At the SevenNet-l3i5 (machine-learned potential) level, Ti2Pd3 [C2/m, no. 12] shows a cell volume per atom of 15.5 A^3/atom. In experiments on Ti2Pd3 (Cmcm), the volume is 15.33 Å³/atom (diffraction).